| Compound | Symmetry | System | Theory | Remark | Result | lab value |
|---|---|---|---|---|---|---|
| CoPdAs | F$\bar{4}$3m, no. 216 | - | DFT-PBEsol | without LO-TO splitting | top optical phonon 244 cm-1 | - |
| alpha-CF4 | C2/c | at 4 GPa | PET-OMAD-S+D3(BJ) (machine-learned potential) | - | volume 10.4 Å³/atom | CF4 (C2/c) at ambient pressure: volume 13.28 Å³/atom (diffraction) |
| CaCoSn | P4/nmm | - | v2-sregTM | - | net moment 0.33 μB/atom | - |
| B$_2$PAs | P$\bar{4}$m2, no. 115 | at 12 GPa | GFN1-xTB (tight binding) | - | volume 11.7 Å³/atom | - |
| ZrVGe | P4/nmm, no. 129 | - | MS2 | - | density of states within about 0.4 eV of the Fermi level 0.499 states/eV per atom | - |
| h-BN-type magnesium oxide | - | at 2 GPa | PBEsol+D3 | - | calculated smallest direct gap 3.429 eV | MgO (Fm-3m) at ambient pressure: band gap 7.8 eV |
| Cs$_2$MgI$_2$Cl$_2$ | I4/mmm, no. 139 | ε_[100] = -0.75%, uniaxial | r2SCAN+D3(BJ)-ATM | - | static permittivity 9.7 | - |
| ZrSe2 | R-3m | - | DFT-r2SCAN | - | calculated smallest direct gap 1.387 eV | ZrSe2 (P-3m1): smallest direct gap 1.61 eV |